DFT results

r2SCAN run on PdSn2 (Cmce, orthorhombic) finished: formation energy from the elements = -0.3 eV atom⁻¹ [experimental value: PdSn2 (I41/acd): formation enthalpy -150 kJ/mol (at 300 K, by direct drop calorimetry)]
r2SCAN run on AlHf2N4Ta (P63mc, hexagonal) finished: formation energy from the elements = -1.4 eV atom⁻¹
r2SCAN run on Al2Te3 (Cc, monoclinic) finished: formation energy from the elements = -0.5 eV atom⁻¹ [experimental value: Al2Te3 (phase not stated): formation enthalpy -78 kcal/mol (298 K, combustion microbomb calorimetry)]
r2SCAN run on As2Ca8S5 (C2/m, monoclinic) finished: formation energy from the elements = -2.1 eV atom⁻¹
r2SCAN+rVV10 run on In2S3 (Pbcn, orthorhombic) finished: formation energy from the elements = -0.7 eV atom⁻¹ [experimental value: In2S3 (I41/amd): formation enthalpy -355.8 kJ/mol (298 K)]
r2SCAN run on Cs2F6KNb (I4/mmm, tetragonal) finished: formation energy from the elements = -3.1 eV atom⁻¹
r2SCAN+U run on Mn2O3 (R-3, rhombohedral) finished: formation energy from the elements = -2.0 eV atom⁻¹ [experimental value: Mn2O3 (phase not stated): formation enthalpy -959 kJ/mol (298 K)]
r2SCAN run on C6Ga4Nb9 (P-31m, trigonal) finished: formation energy from the elements = -0.4 eV atom⁻¹
r2SCAN+rVV10 run on Cd5ClHS5 (Pmn21, orthorhombic) finished: formation energy from the elements = -0.8 eV atom⁻¹
r2SCAN run on MoTaW2 (Fm-3m, cubic) finished: formation energy from the elements = -0.1 eV atom⁻¹
HSEsol run on Be2CaN2 (P21/c, monoclinic) finished: formation energy from the elements = -1.2 eV atom⁻¹
r2SCAN run on Au2Cu6Pd4Y (Immm, orthorhombic) finished: formation energy from the elements = -0.3 eV atom⁻¹
r2SCAN+rVV10 run on PbS3 (P-421m, tetragonal) finished: formation energy from the elements = -0.2 eV atom⁻¹
r2SCAN+U run on CuO22ScTi10 (C2/m, monoclinic) finished: formation energy from the elements = -3.2 eV atom⁻¹
r2SCAN run on MnNiO2 (R-3m, rhombohedral) finished: formation energy from the elements = -1.5 eV atom⁻¹
r2SCAN run on CMoNZr2 (P4/nmm, tetragonal) finished: formation energy from the elements = -1.2 eV atom⁻¹
r2SCAN+U run on CoCs2Li2O4 (P-1, triclinic) finished: formation energy from the elements = -1.6 eV atom⁻¹
r2SCAN run on Ni2ZrAl (Fm-3m) finished: formation energy from the elements = -0.6 eV atom⁻¹
optB86b-vdW run on Au2Nb3 (I4/mmm, tetragonal) finished: formation energy from the elements = -0.2 eV atom⁻¹
HSEsol run on AuLa15O24 (I4/m, tetragonal) finished: formation energy from the elements = -3.4 eV atom⁻¹
r2SCAN run on B4O7Sn (P-1, triclinic) finished: formation energy from the elements = -2.3 eV atom⁻¹
r2SCAN run on B2CaGeO6 (R-3c, rhombohedral) finished: formation energy from the elements = -2.6 eV atom⁻¹
r2SCAN+rVV10 run on Be2TeSe (P41212) finished: formation energy from the elements = -0.6 eV atom⁻¹
r2SCAN run on N8Ti7U (Fm-3m, cubic) finished: formation energy from the elements = -1.8 eV atom⁻¹
r2SCAN run on CoOsP (Pnma, orthorhombic) finished: formation energy from the elements = -0.1 eV atom⁻¹
HSEsol run on MgSn3O7 (Cc) finished: formation energy from the elements = -1.9 eV atom⁻¹
r2SCAN run on CuGeLu3S7 (P63, hexagonal) finished: formation energy from the elements = -1.6 eV atom⁻¹
r2SCAN run on Ge2SiSn (I-42d, tetragonal) finished: formation energy from the elements = 0.0 eV atom⁻¹
r2SCAN run on AsGaO4 (I41md, tetragonal) finished: formation energy from the elements = -1.6 eV atom⁻¹ [experimental value: AsGaO4 (P3121): formation enthalpy -240.6 kcal/mol (298 K)]
r2SCAN+rVV10 run on B2BaO6Si (R-3, rhombohedral) finished: formation energy from the elements = -2.9 eV atom⁻¹
r2SCAN run on Sc4TaC4 (C2/m) finished: formation energy from the elements = -0.7 eV atom⁻¹
r2SCAN+U+rVV10 run on CuPdSi2O6 (Pmma) finished: formation energy from the elements = -2.0 eV atom⁻¹